Computed values

PBEsol on r2SCAN geometries run on NiAl (Pm-3m), Fe migration by the vacancy mechanism, on Al's site, paired with a vacancy of Al (remark: the same calculation in r2SCAN missed its lab check) finished: activation energy of diffusion at a fixed vacancy concentration = 2.40 eV
HSE06 on r2SCAN geometries run on amorphous In-Ga-Zn oxide (In:Ga:Zn = 2:1:2), Ga atom (bonded to 5 O; 2.94 Å from the defect) at interstitial H (charge -1; as a hydroxyl; nearest metals Ga at 2.4 Å, Zn at 2.4 Å, Zn at 2.6 Å, Zn at 2.7 Å and Zn at 2.9 Å) (remark: such values missed their lab check; a learned potential made the glass; metals trap two of the electrons, and in HSE06 such forms are almost never as stable as charge +1; includes a lasting rearrangement of the glass) finished: quadrupole coupling C_Q of ⁷¹Ga = -13.3 MHz
HSE06 (relaxed in HSE06) run on F_O in amorphous In-Zn oxide (In:Zn = 1:2), mean over sites (remark: a learned potential made the glass; not checked against measurements) finished: reaction energy of filling the O vacancy (negative if favourable) (from ½F2, charge +2 when empty and +1 when filled, Fermi level at the conduction band minimum) = -3.93 eV
HSE06 on r2SCAN geometries run on amorphous phase of In-Ga-Zn-O with 2:2:1 cation stoichiometry, O atom (bonded to 3 In and 1 Ga; 3.73 Å from the defect) at interstitial H (charge -1; as H on metal; nearest metals In at 1.9 Å, In at 2.0 Å, Ga at 2.8 Å, Ga at 3.0 Å and In at 3.3 Å) (remark: such values missed their lab check; a learned potential made the glass; usually not the lowest form at this charge) finished: quadrupole coupling C_Q of ¹⁷O = 3.96 MHz
RPBE on r2SCAN geometries run on disordered bcc W0.833Re0.167 alloy slipped on (110) by half the Burgers vector 1/2[1-11], without segregation (remark: not checked against measurements) finished: generalized stacking fault energy = 1401 mJ/m²
B3LYP-D4/C-PCM run on SiH(GeH3)F-H + HF (Si-H cleavage in water, SiGe cluster model), 3 further explicit waters, etchant at 1 mol/L, associative path (remark: this method missed its lab check) finished: Gibbs energy rise at 25 °C (between the two points that set ωB97M-V's barrier) = 75.4 kJ/mol
RPBE//rev-vdW-DF2 run on the reaction COOH* → CO2* + H* on Rh(111) (remark: not checked against measurements) finished: reaction energy (each species adsorbed separately) = -0.26 eV
r2SCAN+rVV10 run on tetragonal (P42/nmc) HfO2 with Y on 12.5% of the cation sites, Si on 6.25% of the cation sites and compensating vacancies on 3.12% of the O sites, stress-free, one quasi-random Hf26Y4Si2O62 cell finished: mean Bader charge of Y = 2.26 e, mean Bader charge of Hf = 2.73 e, mean Bader charge of Si = 3.31 e, mean Bader charge of O = -1.40 e
LAK on r2SCAN geometries run on amorphous phase of In-Ga-Zn-O with 4:1:1 cation stoichiometry, O atom (bonded to 1 In and 2 Ga at 1.88 to 2.13 Å), defect-free, quenched sample 2 (remark: such values missed their lab check; a learned potential made the glass) finished: quadrupole coupling C_Q of ¹⁷O = 5.43 MHz
CCSD(T)//ωB97X-D3(BJ) run on gaseous BF(OH)2, name: fluorodihydroxyborane (remark: not checked against measurements) finished: vertical ionization energy = 12.93 eV, adiabatic ionization energy = 12.41 eV
ωB97M-V//ωB97X-D3(BJ) run on gas-phase dissociation SiMe2(OH)⁺ → SiMe(OH)⁺ + CH3 (remark: not checked against measurements) finished: dissociation energy at 0 K = 4.25 eV
DFT (LDA) run on co-substituted antipolar Pbca-HfO2 with Nb at a cation fraction of 6.25% and N at an anion fraction of 3.12%, stress-free, one quasi-random Hf30Nb2O62N2 cell (remark: not checked against measurements) finished: shortest edge of the pseudocubic cell = 4.942 Å, middle edge of the pseudocubic cell = 4.997 Å, longest edge of the pseudocubic cell = 5.174 Å
LAK run on Nb2C (P-3m1), r2SCAN structure (remark: the lattice has imaginary phonons at 295 K in one or more functionals) finished: mean Fermi velocity = 5.38 ×10⁵ m/s
rev-vdW-DF2 run on niobium tetrachloride (C2/m) finished: volume = 25 Å³ per atom [expt.: volume 24.57 Å³/atom (diffraction)]
LAK on r2SCAN geometries run on amorphous phase of In-Ga-Zn-O with 5:1:6 cation stoichiometry, Zn atom (neighbours O at 1.90, 1.91 and 1.95 Å; H at 1.69 Å; nearest metal Zn at 2.96 Å; 1.69 Å from the defect) at an O vacancy holding one H (charge +1; as H on metal; the missing O was bonded to 2 In and 2 Zn; nearest metals Zn at 1.9 Å, In at 2.0 Å, In at 2.2 Å, Zn at 2.4 Å and Zn at 3.0 Å) (remark: such values missed their lab check; a learned potential made the glass) finished: quadrupole coupling C_Q of ⁶⁷Zn = 17.2 MHz, field-gradient asymmetry η = 0.63
DFT (r2SCAN) run on amorphous phase of In-Ga-Zn-O with 1:2:1 cation stoichiometry, O atom (neighbours Ga at 1.86 Å (which has 4 O), In at 2.13 Å (5 O), In at 2.23 Å (5 O), In at 2.31 Å (6 O); 2.62 Å from the defect) at an O vacancy (charge +2; the missing O was bonded to 1 In and 2 Ga; nearest metals Ga at 2.0 Å, In at 2.4 Å, Ga at 2.6 Å, Zn at 2.6 Å and In at 3.2 Å) (remark: such values missed their lab check; a learned potential made the glass; includes a lasting rearrangement of the glass) finished: quadrupole coupling C_Q of ¹⁷O = 2.01 MHz, field-gradient asymmetry η = 0.80
ωB97M-V//ωB97X-D3(BJ) run on gaseous RuBr2, name: ruthenium dibromide (remark: a ground state's spin is unsure) finished: change in the cation's energy on relaxing from the neutral's geometry = -0.39 eV
transition-state theory on optB88-vdW//r2SCAN+rVV10 run on amorphous SiO2 with a methylated surface, used as a model of SiOCH, having 2.8 Si-CH3 and 1.4 OH per square nanometer, SnCl4 adsorbed, 1.45 nm² cell (remark: not checked against measurements; one patch of a glass that a learned potential made; the slab may have a lower form) finished: Arrhenius activation energy of molecular desorption (250 °C) = 0.54 eV, log10 of the rate constant of molecular desorption in s⁻¹ (150 °C) = 10.3, log10 of the rate constant of molecular desorption in s⁻¹ (250 °C) = 11.6, log10 of the rate constant of molecular desorption in s⁻¹ (350 °C) = 12.4, log10 of the rate constant of molecular desorption in s⁻¹ (450 °C) = 13.0
ωB97M-V//ωB97X-D3(BJ) run on the gas-phase dissociation Ga(OAc)⁺ → Ga⁺ + OAc (remark: not checked against measurements) finished: dissociation energy at 0 K = 1.69 eV
r2SCAN-D4//ωB97X-D3(BJ) run on gas-phase dissociation Ru(CO)2(PMe3) → Ru(CO)(PMe3) + CO (remark: not checked against measurements; a ground state's spin is unsure) finished: bond dissociation energy at 0 K = 2.11 eV
one-shot HSE06 on r2SCAN+rVV10 orbitals and geometries run on T-phase (P42/nmc) ZrO2 (112) film with 8 layers of metal ions and vacuum on both sides, indexed on a 3.6 × 3.6 × 5.2 Å cell, with 4 H2O taken up on each face per 37 Å² cell (remark: not checked against measurements; it may have no barrier to the lower form; sensitive to the arrangement of H; only metastable; the k-mesh can miss a band edge) finished: ionisation energy (mean of both faces) = 7.09 eV, electron affinity (mean of both faces) = 1.12 eV, calculated band gap (counting any surface states) = 6.0 eV
DFT-PBEsol run on copper (Fm-3m), solute Mn on the (111) surface, unreconstructed, with the B step (close-packed, with a triangular microfacet), on the vicinal (332) surface with terraces 11.7 Å wide, one Mn per 7.6 Å of step, relative to Mn in place of a top-layer Cu atom in the terrace's middle (remark: not checked against measurements) finished: site energy (in place of a step-edge Cu atom) = 0.04 eV, site energy (in place of a top-layer Cu atom at the step's foot) = -0.02 eV, site energy (attached to the step as an adatom, with the extra Cu atom at the bulk's energy) = 0.44 eV, site energy (as an adatom on the terrace, with the extra Cu atom at the bulk's energy) = 1.10 eV
DFT (r2SCAN) run on an interstitial O2 molecule in amorphous In-Ga oxide (In:Ga = 2:1), at a site beside a void where it rests at charge 0 as a triplet O2 molecule, with O bonded to no metal, and O bonded to no metal (remark: a learned potential made the glass; not checked against measurements, and a related check on crystals missed; one site in one model; in a larger cell the conduction band may take its electrons) finished: transition level below conduction band (0/-2) = -0.07 eV, transition level below conduction band (-1/-2) = -0.37 eV
HSE06 (partly with r2SCAN force constants) + T-matrix and Boltzmann transport run on zinc-blende AlP (F-43m), H on P's site, charge +2, H relaxed off the site, no free-carrier scattering, 1e20 defects/cm³ (remark: the same calculation in r2SCAN missed its lab check on dopants that give free carriers) finished: lattice thermal conductivity at 300 K (with only the defect's mass change) = 81.0 W/(m K)